Simulation summary

At the PET-OMat-S (machine-learned potential) level, rhombohedral aluminium carbide (space group R-3m) shows an enthalpy of formation of -0.15 eV per atom. Experimentally, it has a formation enthalpy of -209 kJ/mol (298 K). At the SCAN level, a neutral Te vacancy (site 6 of 6) in InBiSb2Te6 (space group Imm2) (vs. pure elements, 30 atoms/cell) (remark: doubtful: it includes the strain energy of another functional's geometry) shows a defect formation energy of -0.02 eV. At the PBEsol+D3(BJ) level, the (0001) surface of In (space group P63/mmc) (13.8 Å film) shows a theoretical E_g of 0.00 eV. Measurements on bulk In (I4/mmm) find a band gap of 0 eV (a metal, no gap). At the DFT (PBE) level, rutile TiO2 (space group P42/mnm) shows a lattice parameter a of 4.637 Å, a c-axis length of 2.963 Å, a mass density of 4.165 g/cm3, an average nearest-neighbor distance of 1.956 Å and a minimum distance between any two atoms of 1.956 Å. Measurements on TiO2 (P42/mnm) find a = 4.58 Å (rutile) and a density of 4245 kg/m³ (rutile, calculated from lattice parameters). According to DFT (PBE), Al2AsPO8 (space group I-4) has an enthalpy of mixing ΔH_mix from the I-4 end members AlAsO4 and AlPO4 of 1.783 meV/atom. According to DFT (PBEsol), germanium (Ge) (space group Ia-3) has a volume per atom of 21.0 Å^3/atom. As measured, Ge (Fd-3m) has a volume of 22.64 Å³/atom (298 K, diffraction). At the r2SCAN meta-GGA level, CaMgNi4O8 (space group I-4) shows a m_e* of 1.75 m_0. At the SevenNet-0 (machine-learned potential) level, CaB2SnO6 (space group R-3) shows a volume per atom of 11.4 Å^3/atom. Measurements on it find a volume of 10.96 Å³/atom (diffraction). According to DFT (PBEsol), GeSi3O8 (space group Immm) has a theoretical direct gap E_g,dir of 3.820 eV. At the DFT (PBE) level, a (0 0 1)-oriented surface of iron (Fe) (space group Fm-3m) (8.5 Å thick layer) (remark: doubtful: it includes the strain energy of another functional's geometry) shows a surface energy γ of 3.72 J/m2. Measurements on Fe (phase not stated) find a mean surface energy of 1.915 J/m² (at high temperature, zero creep). At the HSE06 hybrid DFT level, a two-dimensional structure of antimony tritelluride (Sb2Te3) (space group R-3m) (2 monolayers) shows an electron affinity (EA) of 4.13 eV. At the DFT (PBE) level, the (110) surface of chalcopyrite CuAlS2 (space group I-42d) (5.7 Å film) shows a VBM depth below vacuum of 5.70 eV.